How well do first-principles methods describe orthorhombic Pr2NiO4 (Cmce)?

Volume: calculated: r2SCAN+U 13.35 Å³/atom | expt.: 13.16 Å³/atom (diffraction)